DFT results

crystal	space group	system	method	remark	result	measured
tetragonal AlGaTeSe4	I-4, No. 82	-	PET-OMAD-S (machine-learned potential)	-	formation energy -0.50 eV per atom	-
CoRh2Te4	-	(001)-oriented film, around 12 Å in thickness, indices relative to the ordered structure's axes	GGA-PBEsol	-	magnetic moment 0.00 μB per atom	-
monoclinic CdSn5TeS5	Cm, No. 8	-	GGA-PBEsol	doubtful: the cell and its end members may not have kept one structure	energy of mixing from CdSn5Te6 and CdSn5S6 in the C2/m structure 17.50 meV/atom	-
NiFe2Se4	-	(001) film, about 10 Å thick, with Te for the outermost Se	PBEsol+DMFT	-	largest lasting moment of a d shell in the paramagnet 2.096 μB; largest instantaneous moment of a d shell 2.485 μB	-
kaliochalcite (KH3Cu2S2O10)	-	-	r²SCAN+D3(BJ)	-	largest spin moment on one atom 0.727 μB	-
hexagonal YGaO3	P63cm	Rh substituting for Ga, 1 in 6	r²SCANh	-	calculated widest gap near the Fermi level 2.014 eV; calculated gap between filled and empty levels 2.014 eV; net spin moment of the cell 2 μB; largest spin moment on one atom 1.308 μB	-
monoclinic K3NbO2SeS	Cm, No. 8	-	HSE	-	mean distance from S to its nearest neighbour 2.331 Å; mean distance from Se to its nearest neighbour 2.480 Å	-
monoclinic MgCd2Cl6	C2/m, No. 12	-	HSE06+D3	-	mean spacing of the layers 5.971 Å	-
trigonal Tl2Te	P-3m1, No. 164	-	GGA-PBEsol	-	volume 33.7 Å³ per atom	Tl2Te (C2/c): volume = 32.68 Å³/atom (293 K, diffraction)
CoCu2	P2/m	(001) surface, 12.3 Å film	MEAM (force field)	-	surface energy 1.41 J/m²	-
orthorhombic Sr3Zn11	Immm, No. 71	Ta replacing Sr (17-fold site), with 11.1% tantalum	r²SCAN	-	density of states within about 0.4 eV of the Fermi level 0.389 states/eV per atom	-
EuMg2Sb2	P-3m1	Yb substituting for Eu, 1 in 6	r²SCAN	-	substitution energy 0.42 eV	-